Benchmark for C2H4O6P2Sn2 (P21/c)

Volume. Calculations give 12.17 Å³/atom with r²SCAN+rVV10. Measurements give 12.44 Å³/atom (293 K, diffraction).